Simulation summary

compound & space group & measured & functional & result \\
\hline
LaKTe2 & P-3m1 & LaKTe2 (R-3m): volume 38.36 Å³/atom (diffraction) & r²SCAN+rVV10 & volume 39.0 A^3/atom \\
MnCa4O6 & R-3c & - & r²SCAN & volume 12.2 A^3/atom \\
GaCa2SeBr5 & P3m1 & - & r²SCAN+rVV10 & calculated band gap 1.61 eV \\
RhGaZn3O6 & R3m & - & HSE06 & calculated E_g^dir 2.33 eV \\
Hg2SnBr6 & C2/m & - & r²SCAN+rVV10 & total magnetic moment per atom 0.00 Bohr magnetons per atom \\
Cs2HgCl4 (caesium tetrachloromercurate) & P21/c & - & r²SCAN & calculated E_g^dir 3.55 eV \\
RaSrAs2 & P63/mmc & - & HSE06 & calculated band gap 0.38 eV \\
PtPb3Bi & P42/mnm & - & r²SCAN+rVV10 & E_form -0.16 eV/atom \\